How well do first-principles methods describe C10H8O2 (P-1)?

Volume. Calculations give 8.55 Å³/atom with r2SCAN+rVV10. Measurements give 10.25 Å³/atom (298 K, diffraction), 9.27 Å³/atom (295 K, diffraction) and 9.95 Å³/atom (296 K, diffraction).